DFT results

orthorhombic MnCoNi4 (Pmmm); PBEsol+SOC; theoretical bandgap: 0.00 eV
orthorhombic VFeCu4 (Cmmm); PBEsol+DMFT; theoretical bandgap: 0.00 eV
orthorhombic KCO2H (Cmcm), +2% isotropic strain within the (100) plane; r2SCANh; theoretical bandgap: 5.75 eV
tetragonal Cu2MnGeS4 (I-42m); hybrid DFT (HSE06); theoretical bandgap: 1.85 eV; vs expt.: Cu2MnGeS4 (orthorhombic wurtz-stannite, Pmn21): band gap 2.21 eV (powder, diffuse reflectance UV-vis-NIR)
triclinic C10H6N2O4 (P-1), at a pressure of 3 GPa; r2SCAN+D3(BJ); theoretical bandgap: 1.98 eV
trigonal InGa3Al4N8 (P3m1); hybrid DFT (HSE06); theoretical bandgap: 2.62 eV
tetragonal Ni3Fe (I4/mmm), with the lattice vectors of Ni3Al; optB86b-vdW; theoretical bandgap: 0.00 eV
hexagonal Y5Ge3 (P6_3/mcm); DFT-LDA; theoretical bandgap: 0.00 eV; vs expt.: band gap 0 eV (metallic, no gap)
monoclinic La4IrRh3Au2 (Cm); hybrid DFT (HSE06); theoretical bandgap: 0.00 eV
tetragonal Ba2Ag4InSn3 (P-4m2); HSE03; theoretical bandgap: 0.00 eV
CaLaMg4Cu4 (P-1); DFT (r2SCAN); theoretical bandgap: 0.00 eV
Ba2CuInO3S (P4/nmm), +3% shear strain between [110] and [001]; hybrid DFT (HSE06) (remark: doubtful: the cells may differ in a second way, such as a distortion that only some of them made, so their differences needn't come from the stated change); theoretical bandgap: 1.70 eV